PW91 predicts that tetragonal FeCu intermetallic (P4/mmm, no. 123) has a mean density of states in a window of roughly ±0.4 eV centred on E_F of 0.811 states/eV per atom, a spin polarisation near the Fermi level of -60.72 %, a Voigt–Reuss–Hill shear modulus of 53.13 GPa, a Young's modulus (Voigt–Reuss–Hill average) of 142.3 GPa, a largest local magnetic moment (spin contribution) of 2.741 Bohr magnetons and a Hill-averaged Poisson ratio of 0.339. In the lab, Fe0.5Cu0.5 (alloy, Fm-3m) shows an ordered moment of 2.35 μB (for Fe, low-temperature saturation magnetization).
r2SCAN predicts that a neutral vacant As site (Va_As) (site 1 of 2) in rhombohedral tin arsenide (Sn4As3) (R-3m, no. 166) (supercell of 28 atoms) has a mean density of states in a window of roughly ±0.4 eV centred on E_F of 0.314 states/eV per atom.
PBE+D3(BJ) predicts that orthorhombic tantalum molybdenum tungsten selenide (Ta2MoWSe8) (Imm2, no. 44) has a mean density of states in a window of roughly ±0.4 eV centred on E_F of 0.367 states/eV per atom.
r2SCAN gives Bi substituting for Ti (site 2 of 2) in LiTi2O4 (Imm2) (1 in 10) a mean density of states in a window of roughly ±0.4 eV centred on E_F of 0.190 states/eV per atom.
PBE predicts that a Ga-on-Nb substitution (Ga_Nb) in cubic niobium monocarbide (F-43m, no. 216) (1 out of 16) has a mean density of states in a window of roughly ±0.4 eV centred on E_F of 0.490 states/eV per atom.
PBEsol predicts that a neutral vacant C site (Va_C) in cubic indium carbide (InC) (Fm-3m, no. 225) (supercell of 32 atoms) has a mean density of states in a window of roughly ±0.4 eV centred on E_F of 0.483 states/eV per atom.
PBEsol gives orthorhombic MnWCoNi intermetallic (Fmmm, no. 69) a mean density of states in a window of roughly ±0.4 eV centred on E_F of 1.105 states/eV per atom.
PBE gives rhombohedral sodium bismuth hydride (NaBiH6) (R-3, no. 148) (with -1.5% equibiaxial strain applied parallel to (0001)) a mean density of states in a window of roughly ±0.4 eV centred on E_F of 0.066 states/eV per atom.
r2SCAN gives hexagonal AuAg3 intermetallic (P-6m2, no. 187) a mean density of states in a window of roughly ±0.4 eV centred on E_F of 0.255 states/eV per atom.
optB88-vdW gives a neutral N interstitial in IrSi2 (Fm-3m) (48-atom cell) a mean density of states in a window of roughly ±0.4 eV centred on E_F of 0.349 states/eV per atom.
r2SCAN gives Li2CSe3 (P63/mcm) a mean density of states in a window of roughly ±0.4 eV centred on E_F of 0.122 states/eV per atom.
optB88-vdW gives a Nb-on-vanadium substitution (Nb_V) in orthorhombic vanadium tungsten nitride (VWN2) (Imm2, no. 44) (1 out of 8) a mean density of states in a window of roughly ±0.4 eV centred on E_F of 0.499 states/eV per atom.
PBE gives a Ga-on-Al substitution (Ga_Al) in trigonal ZnAl2 intermetallic (P-3m1, no. 164) (-3% (0001) biaxial strain ({111} of the parent cubic lattice), 12.5% Ga-doped) a mean density of states in a window of roughly ±0.4 eV centred on E_F of 0.321 states/eV per atom.
LDA predicts that monoclinic Sn2Si4C5Ge (Pm, no. 6) has a mean density of states in a window of roughly ±0.4 eV centred on E_F of 0.092 states/eV per atom.
PBE gives tetragonal strontium lead niobium oxide (SrPbNb2O6) (P4/mmm, no. 123) a mean density of states in a window of roughly ±0.4 eV centred on E_F of 0.330 states/eV per atom.
PBE predicts that a Sb-on-Sn substitution (Sb_Sn) in trigonal SnGe4C (P3m1, no. 156) (1 out of 4) has a mean density of states in a window of roughly ±0.4 eV centred on E_F of 0.197 states/eV per atom.
revPBE predicts that trigonal Cu3Zn2Pd intermetallic (P-3m1, no. 164) has a mean density of states in a window of roughly ±0.4 eV centred on E_F of 0.332 states/eV per atom.
AM05 predicts that the (10-10) surface of WN (P63mc) (10.0 Å film) (remark: doubtful: the cells may differ in a second way, such as a distortion that only some of them made, so their differences needn't come from the stated change) has a mean density of states in a window of roughly ±0.4 eV centred on E_F of 0.602 states/eV per atom.
LDA gives a N-on-C substitution (N_C) in orthorhombic WMoCSi (Pmm2, no. 25) (25% N-doped, at a (100) biaxial strain of +0.5% (ordered structure's axes)) a mean density of states in a window of roughly ±0.4 eV centred on E_F of 0.449 states/eV per atom.
PBE+D4 gives tetragonal zinc cadmium oxide (ZnCdO2) (P4/mmm, no. 123) (remark: doubtful) a mean density of states in a window of roughly ±0.4 eV centred on E_F of 0.041 states/eV per atom.
AM05 predicts that rhombohedral hafnium zirconium nitride (Hf4ZrN5) (R-3m, no. 166) has a mean density of states in a window of roughly ±0.4 eV centred on E_F of 0.299 states/eV per atom.
LDA gives orthorhombic Ti2SiGe (Pmmm, no. 47) a mean density of states in a window of roughly ±0.4 eV centred on E_F of 0.633 states/eV per atom.
r2SCAN predicts that Ag substituting for Ir in IrPt7 (Cmmm) (1 in 4) has a mean density of states in a window of roughly ±0.4 eV centred on E_F of 1.345 states/eV per atom.
r2SCAN predicts that a neutral vacant S site (Va_S) in tetragonal copper zinc sulfide (CuZnS2) (P-4m2, no. 115) (supercell of 32 atoms) has a mean density of states in a window of roughly ±0.4 eV centred on E_F of 0.498 states/eV per atom.
GFN1-xTB (tight binding) predicts that a Ga-on-Si substitution (Ga_Si) (site 3 of 3) in orthorhombic Si5C3Ge2 (Imm2, no. 44) (Ga doping level: 20%) has a mean density of states in a window of roughly ±0.4 eV centred on E_F of 0.134 states/eV per atom.
WC gives monoclinic HfZrCo2Ni2Si4 (C2/m, no. 12) a mean density of states in a window of roughly ±0.4 eV centred on E_F of 0.655 states/eV per atom.
r2SCAN gives orthorhombic hafnium titanium nitride (HfTiN) (Cmmm, no. 65) a mean density of states in a window of roughly ±0.4 eV centred on E_F of 0.427 states/eV per atom.
AM05 predicts that neutral antisite Si on the Co sublattice (Si_Co) in fluorite-type cobalt disilicide (supercell of 24 atoms) has a mean density of states in a window of roughly ±0.4 eV centred on E_F of 0.249 states/eV per atom.
PBE predicts that Au substituting for Ni in NiSi2 (Fm-3m) (1 in 8) has a mean density of states in a window of roughly ±0.4 eV centred on E_F of 0.323 states/eV per atom.
r2SCAN gives a neutral Al-on-Cu antisite in CoCuAl2 (P4/mmm) (32-atom cell) a mean density of states in a window of roughly ±0.4 eV centred on E_F of 0.241 states/eV per atom, a spin polarisation near the Fermi level of 3.82 %, a total spin moment per cell of 4.743 Bohr magnetons and a largest local magnetic moment (spin contribution) of 0.770 Bohr magnetons.
PBE gives a Mn-on-Cr substitution (Mn_Cr) in cubic chromium monotelluride (Fm-3m, no. 225) (1 out of 16) a mean density of states in a window of roughly ±0.4 eV centred on E_F of 0.488 states/eV per atom, a spin polarisation near the Fermi level of 70.38 %, a total spin moment per cell of 64.65 Bohr magnetons and a largest local magnetic moment (spin contribution) of 4.207 Bohr magnetons.
PBE gives neutral antisite Al on the vanadium sublattice (Al_V) in hexagonal VAl intermetallic (P-6m2, no. 187) (supercell of 36 atoms) a mean density of states in a window of roughly ±0.4 eV centred on E_F of 0.805 states/eV per atom.